How well do first-principles methods describe hexagonal CsMgPO4·6H2O?

Volume
- calculated, r2SCAN+rVV10: 9.63 Å³/atom
- expt.: 9.87 Å³/atom (293 K, diffraction)
- expt.: 9.78 Å³/atom (293 K, diffraction)